Computed values

Calculations on CaMg3H8 (Immm) (at 4.5 GPa) with PBE+D3(BJ) yield an electron band mass of 0.59 m0. With SevenNet-0 (machine-learned potential), we obtain for trigonal EuZn2PAs (P3m1, no. 156) a volume per atom of 21.0 A^3/atom. With AM05, we obtain for SrZrO3 (Imma) a calculated minimum vertical band gap of 3.627 eV. Calculations on orthorhombic ScB3N4 (Pmm2, no. 25) with DFT-LDA yield an average DOS within approximately ±0.2 eV of the Fermi level of 0.121 states/eV per atom. Calculations on tetragonal Pb2ZrTiO6 (lead zirconium titanium oxide) (I4mm, no. 107) (-1.6% biaxial strain in the (001) plane) with GGA-PBEsol (remark: doubtful) yield an electron band mass of 0.84 m0. Calculations on monoclinic MgZn2O3 (magnesium zinc oxide) (Cc, no. 9) (-4.5% uniaxial strain along [001]) with GGA-PBEsol yield a volume per atom of 11.7 A^3/atom. With r²SCAN, we obtain for tetragonal KScAg4O4 (potassium scandium silver oxide) (I-4m2, no. 119) (at 10 GPa) a ΔV/V0 of -10.72 %. With TPSS, we obtain for monoclinic Nb3W3C5 (niobium tungsten carbide) (Cm, no. 8) (+2.4% uniaxial strain along [100]) an average DOS within approximately ±0.4 eV of the Fermi level of 0.410 states/eV per atom. Calculations on fluorite-type AuGa2 with DFT-LDA (remark: without LO-TO splitting) yield a top zone-centre optical mode of 157 cm^-1. Calculations on Ga2PSb (R-3m) (on the lattice of In2PSb) with WC+SOC yield a calculated VBM–CBM gap of 0.00 eV. With SCAN, we obtain for tetragonal RhAuBi4 intermetallic (I422, no. 97) an average DOS within approximately ±0.2 eV of the Fermi level of 0.506 states/eV per atom. With r²SCAN, we obtain for orthorhombic TiSi (titanium silicide) (Cmmm, no. 65) (+1.5% biaxial strain in the (001) plane) a softest optical mode frequency at q = 0 (negative if unstable) of 141.6 cm^-1. With GGA-PBEsol, we obtain for InAl7N8 (Cm) (+1.6% uniaxial strain along [100], other dimensions held) a nearest-neighbor distance averaged over all atoms of 1.911 Å, a minimum first-shell coordination distance d_min of In of 2.075 Å and a largest In–ligand distance in the first coordination shell of 2.151 Å. With r²SCAN, we obtain for a 2D sheet of HSnPO3 (+0.75% uniaxial strain in its plane, at right angles to a shortest lattice vector) an electron affinity (EA) of 1.79 eV. Calculations on monoclinic ordered Ge0.5Si0.5O2 (C2, no. 5) (+1.6% biaxial strain in the (001) plane) with MACE-MPA-0 (machine-learned potential) yield a strain energy per atom of 1.728 meV/atom and a mean in-plane stress σ∥ (positive = tensile) of 1.029 GPa. Calculations on Hf3ZrSe8 (C2/m) with MS2 yield a calculated VBM–CBM gap of 0.32 eV. With PBE+D3+U, we obtain for cubic TmCd intermetallic (Pm-3m, no. 221) a volume per atom of 26.1 A^3/atom. Measurements on it find a volume of 24.21 Å³/atom (diffraction). Calculations on orthorhombic TaVO5 (tantalum vanadium oxide) (Pmn2_1, no. 31) with PET-OMAD-S (machine-learned potential) yield a volume per atom of 12.9 A^3/atom. In the lab, TaVO5 (Pnma) shows a volume of 16.19 Å³/atom (diffraction). With GGA-PBE, we obtain for rutile VO2 (P4_2/mnm, no. 136) an elastic tensor component C13 of 146.1 GPa, an elastic tensor component C33 of 443.3 GPa, an elastic tensor component C44 of 126.8 GPa, a νH of 0.279, an isotropic aggregate VP of 9.103 km/s and an isotropic aggregate VS of 5.041 km/s. With SevenNet-0 (machine-learned potential), we obtain for tetragonal BaTiO3 (-3% uniaxial strain along [001]) a volume per atom of 13.3 A^3/atom. In experiments on unstrained BaTiO3 (P4mm), the volume is 12.86 Å³/atom (diffraction). With GGA-PBEsol, we obtain for orthorhombic MnPBr (Pca2_1, no. 29) (spins ferromagnetic) a net magnetic moment μ of 0.34 μB per atom. With HSE, we obtain for CrVO4-III (-1.5% uniaxial strain along [001]) a net magnetic moment μ of 0.50 μB per atom. Calculations on hexagonal Ge3As4 (P6_3/m, no. 176) with HSE03 yield a calculated VBM–CBM gap of 0.00 eV. Calculations on monoclinic Pt2Re2Se7Te (Pm, no. 6) with PBE+D3(BJ) yield an average DOS within approximately ±0.4 eV of the Fermi level of 0.584 states/eV per atom. With PET-OMat-S (machine-learned potential), we obtain for trigonal AuAg2Cd intermetallic (P3m1, no. 156) a modulus of rigidity (Hill average) of 21.49 GPa, an E_VRH of 59.55 GPa, an elastic tensor component C11 of 106.6 GPa, an elastic tensor component C12 of 75.94 GPa, an elastic tensor component C13 of 69.69 GPa and an elastic tensor component C33 of 137.6 GPa. With SCAN, we obtain for TiVO4 (Imm2) a net magnetic moment μ of 0.17 μB per atom. With PET-OMat-S (machine-learned potential), we obtain for GaSbP2 (P-4m2) (on the lattice of GaAlP2) a softest optical mode frequency at q = 0 (negative if unstable) of -93.90 cm^-1. Calculations on trigonal CdZnSSe (P3m1, no. 156) (+2.4% biaxial strain in the (0001) plane, other dimensions held) with GGA-PBE (remark: doubtful) yield a strain energy per atom of 9.522 meV/atom. Calculations on 2H-WSe2 (P6_3/mmc, no. 194) with rev-vdW-DF2 (remark: without LO-TO splitting) yield a top zone-centre optical mode of 300 cm^-1. As measured, it has a highest zone-centre phonon of 310 cm⁻¹ (resonant Raman scattering). Calculations on trigonal Hf3Ta2 intermetallic (P3m1, no. 156) with DFT-LDA yield an average DOS within approximately ±0.2 eV of the Fermi level of 1.361 states/eV per atom. Calculations on hexagonal ordered MnSn0.5Si0.5 (P-6m2, no. 187) with GGA-PBEsol yield a net magnetic moment μ of 0.91 μB per atom. Calculations on a 2D sheet of SnPbSSe (+1.5% biaxial strain in its plane) with DFT-LDA (remark: doubtful) yield an electron affinity (EA) of 3.23 eV.